Ni4BiSn2Sb (No. 139) by GGA-PBEsol → minimum optical phonon frequency ω_min at the Γ point (imaginary modes negative) -91.06 1/cm
D019 Fe3Ge, (0001)-plane biaxial strain: -2.4% by GGA-PBEsol → DOS within ~0.2 eV of EF 0.869 states/eV per atom, spin polarization ratio near the Fermi energy -14.40 %, highest spin moment of any atom 2.022 μB, MCA energy (positive for easy-axis anisotropy) 0.036 meV atom⁻¹, MAE density (easy axis if positive) 0.514 MJ/m³, orbital magnetic moment of the most magnetic element 0.047 μB; vs experiment: unstrained Fe3Ge (hexagonal kagome, Mn3Sn type, P63/mmc): ordered moment 2 μB (for Fe)
CaMg3La2Ir4 (No. 21) by MACE-MPA-0 (machine-learned potential) → average volume per atom 22 A^3/atom
Fe5Ge (P-3m1), -1% biaxial strain in the (11-20) plane by PET-OMat-S (machine-learned potential) → strain energy 2.169 meV atom⁻¹, half-trace of the in-plane stress tensor (compression negative) -3.040 GPa
ordered In0.2Ga0.8P0.4As0.6 (No. 44) by r²SCAN → average electron effective mass 0.07 m_e
ordered Cd0.4Zn0.6S0.6Se0.4 (No. 160) by SevenNet-l3i5 (machine-learned potential) → minimum optical phonon frequency ω_min at the Γ point (imaginary modes negative) 26.92 1/cm
SnReS4 (C2/m) by rVV10 → minimum optical phonon frequency ω_min at the Γ point (imaginary modes negative) -75.33 1/cm
MgSi2O5 (No. 63) by HSE → calculated electronic band gap 6.3 eV
Zr2S (No. 194), at 2.5 GPa by r²SCAN → average volume per atom 20 A^3/atom
LiHg2TlTe4 (No. 121) by r²SCAN → mh* (harmonic average over directions) 0.152 m_e, G_Hill 11.79 GPa, Hill-averaged Young's modulus 31.34 GPa, c11 38.95 GPa, c12 25.68 GPa
K5AuAs2 (No. 166) by MACE-MPA-0 (machine-learned potential) → c44 3.72 GPa, ν (Hill average) 0.327, polycrystalline longitudinal sound velocity 2.786 km s⁻¹, speed of sound (shear waves, polycrystal) 1.411 km s⁻¹, θD from the mean sound velocity 148.0 K
SrCaCo4As4 (I422) by PET-OMat-S (machine-learned potential) (remark: doubtful: it relaxed to a cell whose proportions differ from the given one's by over 8%; without LO-TO splitting) → maximum zone-center phonon frequency (no LO-TO splitting) 395 1/cm
PbV2O6 (P-31m) by GGA-PBEsol → formation energy per atom -2.1 eV atom⁻¹; vs experiment: PbV2O6 (Pnma): formation enthalpy -1842 kJ/mol (room-temperature solution calorimetry)
K2NiF4-type Ca2GeO4 by MS0 → average volume per atom 12 A^3/atom; vs experiment: Ca2GeO4 (Pnma): volume 14.46 Å³/atom (295 K, diffraction)
Ba2TlSbO6 (No. 148) by HSE → calculated minimum direct band gap 1.614 eV
LiCd2AlSe4 (I-4) by sX-LDA → average electron effective mass 0.18 m_e